Calculations on SnPSe (Pnna, no. 52) (under biaxial strain of -2% in the (001) plane) with r2SCAN+rVV10 yield a cell length a of 5.205 Å, a lattice parameter b of 10.39 Å, a length of lattice vector c of 12.08 Å, a ρ_calc of 4.649 g/cc, an average nearest-neighbour interatomic distance of 2.416 Å and a minimum first-shell distance around Sn of 2.524 Å.
Calculations on silver chromium oxide (Ag2CrO3) (Pnna, no. 52) with PBE+U yield a cell length a of 5.758 Å, a lattice parameter b of 5.933 Å and a length of lattice vector c of 8.876 Å.
Experiment gives Bi2O3 (monoclinic alpha, P21/c) a = 5.849, b = 8.166, c = 7.51 Å (P21/c setting, on the paper's own axes). Experiment gives unstrained Bi2O3 (monoclinic, P21/c) a density of 9200 kg/m³. With DFT-r2SCAN, we obtain for bismite (Bi2O3) ([100] axis strained uniaxially by +2%) a cell length a of 5.998 Å, a lattice parameter b of 8.077 Å, a length of lattice vector c of 7.499 Å, a ρ_calc of 9.284 g/cc, an average nearest-neighbour interatomic distance of 2.161 Å and a minimum first-shell distance around Bi of 2.134 Å.
With DFT-r2SCAN, we obtain for La2CoSiGe (Cm) (-0.8% uniaxial strain along [100]) a cell length a of 11.07 Å, a lattice parameter b of 4.198 Å, a length of lattice vector c of 10.97 Å, a ρ_calc of 6.406 g/cc, an average nearest-neighbour interatomic distance of 2.626 Å and a minimum first-shell distance around Ge of 2.467 Å.
Experiment gives C6H8N8O8 (C2/m) a = 12.194, b = 9.883, c = 5.213 Å (294 K, X-ray diffraction, on the paper's own axes). Calculations on C6H8N8O8 (C2/m, no. 12) (external pressure of 6 GPa) with HSE06+D3 yield a cell length a of 11.88 Å, a lattice parameter b of 9.572 Å, a length of lattice vector c of 4.801 Å, a ρ_calc of 2.200 g/cc, an average nearest-neighbour interatomic distance of 1.192 Å and a minimum first-shell distance around N of 1.010 Å.
In the lab, unstrained Zn4P6N12S (cubic, I-43m) shows a = 8.204 Å. In the lab, unstrained Zn4P6N12S (cubic, I-43m) shows a density of 3.86 g/cm³ (X-ray density from lattice parameter). Calculations on Zn4P6N12S (I-43m, no. 217) ([111] axis strained uniaxially by -4.5%) with DFT-r2SCAN yield a cell length a of 8.112 Å, a ρ_calc of 4.037 g/cc, an average nearest-neighbour interatomic distance of 1.713 Å, a minimum first-shell distance around P of 1.612 Å, a longest P–neighbour distance in the first coordination sphere of 1.630 Å and a strain averaged over the two transverse directions of 1.169 %.
Calculations on Sc2S2Te (Immm, no. 71) (under biaxial strain of -1.5% in the (001) plane) with DFT-HSE06 yield a cell length a of 3.848 Å, a lattice parameter b of 5.014 Å, a length of lattice vector c of 12.79 Å, a ρ_calc of 3.791 g/cc, an average nearest-neighbour interatomic distance of 2.607 Å and a minimum first-shell distance around Te of 2.891 Å.
As measured, BaO6Br2 (C2/c) has a = 13.315, b = 7.902, c = 8.58 Å (single crystal, single-crystal X-ray diffraction, on the paper's own axes). With DFT-r2SCAN, we obtain for BaO6Br2 (C2/c, no. 15) a cell length a of 12.35 Å, a lattice parameter b of 7.993 Å, a length of lattice vector c of 8.580 Å, a ρ_calc of 3.993 g/cc, an average nearest-neighbour interatomic distance of 1.787 Å and a lattice parameter β (conventional cell) of 129.5 °.
Calculations on SbNO (I212121, no. 24) with DFT-HSE06 yield a cell length a of 5.353 Å, a lattice parameter b of 5.830 Å, a length of lattice vector c of 7.901 Å, a ρ_calc of 4.088 g/cc, an average nearest-neighbour interatomic distance of 1.919 Å and a minimum first-shell distance around N of 1.917 Å.
Calculations on lutetium scandium manganese carbide (LuScMn4C4) (F222, no. 22) with DFT-r2SCAN yield a cell length a of 6.202 Å, a lattice parameter b of 8.092 Å, a length of lattice vector c of 8.607 Å, a ρ_calc of 7.499 g/cc, an average nearest-neighbour interatomic distance of 1.988 Å and a minimum first-shell distance around C of 1.871 Å.
Calculations on the Nb-Cu-Co-Al compound NbCu2CoAl2 (Pmma, no. 51) ([010] axis strained uniaxially by -1%) with DFT-r2SCAN yield a cell length a of 4.231 Å, a lattice parameter b of 2.815 Å, a length of lattice vector c of 13.12 Å, a ρ_calc of 7.074 g/cc, an average nearest-neighbour interatomic distance of 2.487 Å and a minimum first-shell distance around Cu of 2.448 Å.
Calculations on the Pd-Pt-Au-Ag compound Pd2Pt7AuAg (Cm, no. 8) (under biaxial strain of -0.5% in the (010) plane) with DFT-r2SCAN yield a cell length a of 14.33 Å, a lattice parameter b of 3.944 Å, a length of lattice vector c of 6.243 Å, a ρ_calc of 18.29 g/cc, an average nearest-neighbour interatomic distance of 2.756 Å and a minimum first-shell distance around Pt of 2.747 Å.
Calculations on magnesium titanium tantalum oxide (MgTi2TaO6) (R3, no. 146) (under biaxial strain of -0.8% in the (0001) plane) with DFT-r2SCAN yield a cell length a of 5.120 Å, a length of lattice vector c of 13.95 Å, a ρ_calc of 6.241 g/cc, an average nearest-neighbour interatomic distance of 2.008 Å, a minimum first-shell distance around O of 1.974 Å and a longest O–neighbour distance in the first coordination sphere of 2.132 Å.
Calculations on AgYPo2 (R-3m) with DFT-r2SCAN yield a cell length a of 4.494 Å, a length of lattice vector c of 21.62 Å, a ρ_calc of 8.098 g/cc and an average nearest-neighbour interatomic distance of 3.145 Å.
With r2SCAN+D3(BJ), we obtain for Al3B5N8 (P-6m2, no. 187) (external pressure of 8 GPa) a cell length a of 2.729 Å, a length of lattice vector c of 23.82 Å, a ρ_calc of 2.670 g/cc, an average nearest-neighbour interatomic distance of 1.592 Å, a minimum first-shell distance around B of 1.576 Å and a longest B–neighbour distance in the first coordination sphere of 1.576 Å.
Experimentally, unstrained NbGe2 (CrSi2 type, P6222) has a density of 8.2 g/cm³ (x-ray density). Calculations on niobium germanide (NbGe2) (I4/mmm, no. 139) (under biaxial strain of -0.75% in the (001) plane) with DFT-r2SCAN yield a cell length a of 3.362 Å, a length of lattice vector c of 8.534 Å, a ρ_calc of 8.203 g/cc, an average nearest-neighbour interatomic distance of 2.759 Å, a minimum first-shell distance around Ge of 2.759 Å and a longest Ge–neighbour distance in the first coordination sphere of 2.867 Å.
Calculations on silver copper bromide (Ag3CuBr8) (R-3m, no. 166) with DFT-r2SCAN yield a cell length a of 9.452 Å, a length of lattice vector c of 11.87 Å, a ρ_calc of 5.568 g/cc, an average nearest-neighbour interatomic distance of 2.596 Å, a minimum first-shell distance around Br of 2.523 Å and a longest Br–neighbour distance in the first coordination sphere of 2.743 Å.
Measurements on CH4N2O (P-421m) find a = 5.584, c = 4.689 Å (123 K, diffraction). With HSE06+D3, we obtain for urea phase I (CH4N2O) (remark: doubtful: two programs disagree under rVV10) a cell length a of 5.517 Å.
With r2SCAN+D3(BJ), we obtain for C10H6Cl2N2S2 (P-1, no. 2) (external pressure of 2 GPa) a cell length a of 5.871 Å, a lattice parameter b of 6.952 Å, a length of lattice vector c of 12.25 Å, a ρ_calc of 1.973 g/cc, an average nearest-neighbour interatomic distance of 1.300 Å and a minimum first-shell distance around N of 1.294 Å.
Calculations on Ba4Mg3Zn (P4/mmm) with DFT-r2SCAN yield a cell length a of 4.249 Å, a length of lattice vector c of 17.58 Å, a ρ_calc of 3.597 g/cc, an average nearest-neighbour interatomic distance of 3.691 Å, a minimum first-shell distance around Zn of 3.579 Å and a longest Zn–neighbour distance in the first coordination sphere of 3.579 Å.
Calculations on calcium cadmium oxide (CaCdO2) (P4/nmm, no. 129) with DFT-r2SCAN yield a cell length a of 3.369 Å, a length of lattice vector c of 9.422 Å, a ρ_calc of 5.728 g/cc and an average nearest-neighbour interatomic distance of 2.333 Å.
With DFT-PBEsol, we obtain for potassium chromium oxide (KCrO2) (C2/m, no. 12) a cell length a of 5.209 Å, a lattice parameter b of 3.050 Å, a length of lattice vector c of 6.163 Å, a ρ_calc of 4.360 g/cc, an average nearest-neighbour interatomic distance of 2.167 Å and a lattice parameter β (conventional cell) of 106.8 °.
With DFT-PBEsol, we obtain for the Nb-Fe-Pd compound NbFe2Pd8 (C2/m, no. 12) a cell length a of 13.81 Å, a lattice parameter b of 3.884 Å, a length of lattice vector c of 6.109 Å, a ρ_calc of 11.15 g/cc, an average nearest-neighbour interatomic distance of 2.656 Å and a lattice parameter β (conventional cell) of 106.3 °.
Calculations on gold silver antimonide (Au5Ag4Sb) (P3m1, no. 156) (external pressure of 16 GPa) with DFT-r2SCAN yield a cell length a of 4.382 Å, a length of lattice vector c of 10.95 Å, a ρ_calc of 14.03 g/cc, an average nearest-neighbour interatomic distance of 2.636 Å, a minimum first-shell distance around Sb of 2.660 Å and a longest Sb–neighbour distance in the first coordination sphere of 3.154 Å.
With DFT-r2SCAN, we obtain for zirconium titanium tantalum nitride (ZrTiTa2N4) (Pmm2, no. 25) (under biaxial strain of -1% in the (001) plane) a cell length a of 2.976 Å, a lattice parameter b of 5.407 Å, a length of lattice vector c of 5.263 Å, a ρ_calc of 10.92 g/cc, an average nearest-neighbour interatomic distance of 2.174 Å and a minimum first-shell distance around Ti of 2.175 Å.
With DFT-HSE06, we obtain for Ba2SrI6 (P-62m) (+0.8% uniaxial strain along [11-20]) a cell length a of 9.159 Å, a length of lattice vector c of 5.032 Å, a ρ_calc of 5.075 g/cc, an average nearest-neighbour interatomic distance of 3.533 Å, a minimum first-shell distance around Ba of 3.495 Å and a longest Ba–neighbour distance in the first coordination sphere of 3.781 Å.
Calculations on copper magnesium chloride (Cu2MgCl4) (Aem2, no. 39) with DFT-PBEsol yield a cell length a of 7.411 Å, a lattice parameter b of 7.694 Å, a length of lattice vector c of 10.61 Å, a ρ_calc of 3.218 g/cc, an average nearest-neighbour interatomic distance of 2.280 Å and a minimum first-shell distance around Mg of 2.335 Å.
Calculations on the Nb-Mo compound NbMo6 (R-3m, no. 166) (under biaxial strain of +2.4% in the (0001) plane) with DFT-r2SCAN yield a cell length a of 4.594 Å, a length of lattice vector c of 18.82 Å, a ρ_calc of 9.683 g/cc, an average nearest-neighbour interatomic distance of 2.664 Å, a minimum first-shell distance around Nb of 2.712 Å and a longest Nb–neighbour distance in the first coordination sphere of 2.807 Å.
Calculations on lead cadmium tin sulfide (Pb2CdSn3S6) (C2/m, no. 12) ([100] axis strained uniaxially by -1%) with DFT-PBEsol yield a cell length a of 17.55 Å, a lattice parameter b of 4.092 Å, a length of lattice vector c of 8.169 Å, a ρ_calc of 6.243 g/cc, an average nearest-neighbour interatomic distance of 2.734 Å and a minimum first-shell distance around S of 2.606 Å.
Measurements on VS (P63/mmc) find a = 3.34, c = 5.78 Å (NiAs type) and a density of 4.89 g/cm³ (hexagonal, theoretical density). Calculations on NiAs-type VS with DFT-r2SCAN yield a cell length a of 3.176 Å, a length of lattice vector c of 6.069 Å, a ρ_calc of 5.200 g/cc, an average nearest-neighbour interatomic distance of 2.380 Å, a minimum first-shell distance around S of 2.380 Å and a longest S–neighbour distance in the first coordination sphere of 2.380 Å.
With DFT-HSE06, we obtain for HfSeTe (I212121, no. 24) a cell length a of 6.306 Å, a lattice parameter b of 6.502 Å, a length of lattice vector c of 11.21 Å, a ρ_calc of 5.565 g/cc and an average nearest-neighbour interatomic distance of 2.580 Å.
With DFT-PBEsol, we obtain for the Mn-Fe compound MnFe7 (I4/mmm, no. 139) a cell length a of 3.941 Å, a length of lattice vector c of 11.12 Å, a ρ_calc of 8.577 g/cc and an average nearest-neighbour interatomic distance of 2.407 Å.